{"formula": "CsLaNF", "sg": "R3m", "xc": "SCAN", "computed energy band gap [eV]": 1.7}
{"formula": "Co1 Cu4 O3", "sg": "Ima2", "xc": "r2SCAN meta-GGA", "net magnetization [Bohr magnetons per atom]": 0.4}
{"formula": "scheelite-type barium tungsten oxide", "sg": "I4_1/a", "xc": "HSE06@PBE", "computed energy band gap [eV]": 6.5}
{"formula": "Al1 Ga5 N6", "sg": "R3", "xc": "DFT-LDA", "remark": "doubtful: it includes the strain energy of another functional's geometry", "formation enthalpy [eV per atom]": -0.9}
{"formula": "Ruddlesden–Popper Ba3Zr2O7", "xc": "r2SCAN meta-GGA", "remark": "doubtful: it includes the strain energy of another functional's geometry", "formation enthalpy [eV per atom]": -3.5}
{"formula": "ordered In0.5Ga0.25Al0.25Sb", "sg": "Cm", "xc": "PBE+D3", "remark": "doubtful", "G_VRH [GPa]": 23.05, "modulus of elasticity (Hill average) [GPa]": 59.25, "ν_VRH": 0.285, "calculated Vickers hardness (empirical relation) [GPa]": 3.481, "polycrystalline longitudinal elastic wave velocity vl [km/s]": 3.857, "transverse elastic wave velocity in the polycrystal [km/s]": 2.115}
{"formula": "YTaAg3Ga3", "sg": "P-4m2", "case": "+0.5% biaxial strain in the (110) plane", "xc": "GGA-PBEsol", "elastic strain energy [meV per atom]": 0.461, "⟨σ∥⟩ (tension positive) [GPa]": 0.819}
{"formula": "ScCrSi3", "sg": "Cmmm", "xc": "GGA-PBE", "formation enthalpy [eV per atom]": -0.2}
{"formula": "Ba2 O6 Te1 Zn1", "sg": "Fm-3m", "xc": "GGA-PBEsol", "G_VRH [GPa]": 60.20, "modulus of elasticity (Hill average) [GPa]": 156.5, "elastic stiffness constant C11 [GPa]": 175.4, "elastic stiffness constant C12 [GPa]": 108.0, "elastic stiffness constant C44 [GPa]": 88.68, "ν_VRH": 0.300}
{"formula": "Cr1 N2 W1", "sg": "P3m1", "xc": "GGA-PBE", "remark": "doubtful", "density ρ [g cm⁻³]": 11.78, "mean nearest-neighbor separation [Å]": 2.092, "unit-cell edge length a [Å]": 2.800, "cell parameter along the c axis [Å]": 10.95, "⟨dNN⟩ (Cr site, 6-fold coordination) [Å]": 2.069}
{"formula": "ordered AlAs0.5Sb0.5", "sg": "P3m1", "xc": "GGA-PBEsol", "K0 [GPa]": 61}
{"formula": "HfSnS3Se", "sg": "P3m1", "case": "+2.4% uniaxial strain along [1-100]", "xc": "optB88-vdW", "effective mass of electrons [m0]": 0.48}
{"formula": "O9 Pb3 Ti1 Zr2", "sg": "Cmmm", "case": "12 GPa", "xc": "r2SCAN+rVV10", "volume [A^3/atom]": 13}
{"formula": "ordered LiTa0.5Nb0.5O3", "sg": "R3", "xc": "GGA-PBE", "remark": "doubtful: it includes the strain energy of another functional's geometry", "formation enthalpy [eV per atom]": -2.6}
{"formula": "NaNbO3", "sg": "R3c", "xc": "GGA-PBE", "unit-cell edge length a [Å]": 5.541, "cell parameter along the c axis [Å]": 13.90, "density ρ [g cm⁻³]": 4.420, "mean nearest-neighbor separation [Å]": 2.001, "minimum distance from O to its nearest neighbors [Å]": 1.891, "maximum first-shell O–neighbour separation r_max [Å]": 1.891, "experimental value": "a = 5.486, c = 13.73 Å (84 K, diffraction); NaNbO3 (orthorhombic, Pbcm): density = 4.55 g/cm³"}
{"formula": "germanium(IV) selenide", "sg": "Fdd2", "case": "under biaxial strain of +2.25% in the (001) plane", "xc": "GGA-PBE", "maximum first-shell Ge–neighbour separation r_max [Å]": 2.417}
{"formula": "Co3NiGe4", "sg": "R3", "case": "-1.6% biaxial strain in the (0001) plane", "xc": "r2SCAN meta-GGA", "remark": "doubtful: the k-mesh, or the interpolation on it, may be too coarse", "density of states within about 0.2 eV of the Fermi energy [states/eV per atom]": 0.419}
{"formula": "Re1 Se4 V1", "sg": "P-3m1", "case": "0.5 GPa", "xc": "rev-vdW-DF2", "density of states within about 0.4 eV of the Fermi energy [states/eV per atom]": 0.685, "spin polarization P close to the Fermi level [%]": -7.18, "maximum spin magnetic moment on a single atom [μ_B]": 0.727}
{"formula": "w-indium mononitride", "xc": "PBEsol0", "computed direct band gap [eV]": 0.973, "experimental value": "band gap = 0.7 eV (photoluminescence)"}
{"formula": "C1 Hf1 N2 Zr2", "sg": "P3m1", "xc": "GGA-PBE", "total density of states (TDOS) at EF [states/eV per atom]": 0.314}
{"formula": "ScInAlN3", "sg": "P3m1", "case": "-0.75% uniaxial strain along [11-20]", "xc": "r2SCAN meta-GGA", "unit-cell edge length a [Å]": 3.125, "cell parameter along the c axis [Å]": 30.56, "density ρ [g cm⁻³]": 5.909, "mean nearest-neighbor separation [Å]": 2.171, "minimum distance from Sc to its nearest neighbors [Å]": 2.201, "maximum first-shell Sc–neighbour separation r_max [Å]": 2.238}
{"formula": "As2 Ga6 P1 Sb3", "sg": "P31m", "xc": "r2SCAN meta-GGA", "density of states within about 0.4 eV of the Fermi energy [states/eV per atom]": 0.030}
{"formula": "Ca1 In2 Sn1", "sg": "P4/mmm", "xc": "r2SCAN meta-GGA", "formation enthalpy [eV per atom]": -0.4}
{"formula": "trimagnesium diphosphide", "sg": "P-3m1", "case": "under biaxial strain of +1% in the (0001) plane", "xc": "GGA-PBEsol", "remark": "without LO-TO splitting", "maximum zone-center phonon frequency (no LO-TO splitting) [1/cm]": 327}